{"formula": "SnTi2PbO6", "sg": "#123", "xc": "r2SCAN with the gap of HSE06, with independent particles", "highest principal long-wave refractive index": 2.68, "energy of the single oscillator that stands for its dispersion [eV]": 6.0}
{"formula": "MgBaTe2", "sg": "#62", "xc": "r2SCAN+rVV10", "bulk modulus [GPa]": 31}
{"formula": "Rh6NbZr", "sg": "#225", "xc": "r2SCAN", "logarithmic mean energy of the phonons that couple in r2SCAN [meV]": 19.9, "product of λ and the phonons' mean square energy in r2SCAN [meV²]": 133}
{"formula": "Sn7Ti3O20", "sg": "#65", "xc": "r2SCAN", "density [g/cm³]": 6.18, "energy above competing phases [meV/atom]": 30, "cohesive energy [eV/atom]": 5.37}
{"formula": "CoCe2Si2", "sg": "#12", "xc": "r2SCAN", "density [g/cm³]": 6.52, "energy above competing phases [meV/atom]": 59, "cohesive energy [eV/atom]": 5.03, "states at Fermi level [per eV per atom]": 1.18}
{"formula": "PaSb2 (protactinium diantimonide)", "sg": "#129", "case": "(001)-oriented surface", "xc": "r2SCAN+rVV10", "work function [eV]": 4.57}
{"formula": "Cr3AgO8", "sg": "#12", "xc": "r2SCAN+U", "energy of formation [eV per atom]": -1.65}
{"formula": "Bi2Se3O10", "sg": "#15", "xc": "r2SCAN+rVV10, harmonic", "lowest phonon among the waves that double the cell (negative if imaginary) by r2SCAN [cm⁻¹]": 22, "highest phonon at Γ without the LO shift by r2SCAN [cm⁻¹]": 887, "lowest optical phonon at Γ (negative if imaginary) by r2SCAN [cm⁻¹]": 44, "mean phonon frequency by r2SCAN [cm⁻¹]": 346, "zero-point energy by r2SCAN [meV per atom]": 64.3, "ratio of the lowest phonon gap's upper edge to its lower (1 if there is no gap) by r2SCAN": 1.06}
{"formula": "NdAlO3", "sg": "R-3c", "xc": "HSE06", "remark": "4f levels left out", "computed least direct gap [eV]": 5.79, "computed band gap with spin-orbit coupling [eV]": 5.71}
{"formula": "BiLa3O7", "sg": "#63", "case": "(011)-oriented surface", "xc": "r2SCAN+rVV10", "surface energy [J/m²]": 0.97}
{"formula": "sulvanite-type copper tantalum sulfide", "sg": "#215", "case": "temperature: 300", "xc": "HSE06", "lattice thermal conductivity along c at 300 K by the Boltzmann equation in HSE06 [W/(m K)]": 4.75}
{"formula": "gadolinium titanate pyrochlore", "case": "gap: HSE06", "xc": "r2SCAN with the gap of HSE06, with independent particles", "thickness for an optical density of 3 at 193 nm [nm]": 123, "film's refractive index n at 193 nm": 2.05, "film's extinction coefficient k at 193 nm": 0.85}
{"formula": "PdAg7", "sg": "Fm-3m", "case": "(111) surface", "xc": "r2SCAN", "surface energy [J/m²]": 0.99}
{"formula": "NbBiBa2O6", "sg": "#148", "xc": "HSE06", "computed least direct gap [eV]": 3.14, "computed band gap with spin-orbit coupling [eV]": 2.72, "lab value": "NbBiBa2O6 (double perovskite, R-3): smallest direct gap = 3.24 eV (film, UV-vis transmission and reflection), band gap = 2.8 eV (film, 300 K, UV-vis-NIR absorption)"}
{"formula": "Nb2CuSi2", "sg": "P4/mbm", "xc": "r2SCAN", "volume [Å³ per atom]": 14.7}
{"formula": "Co7Ga3", "sg": "C2/m", "xc": "r2SCAN", "net moment [μB per atom]": 1.08}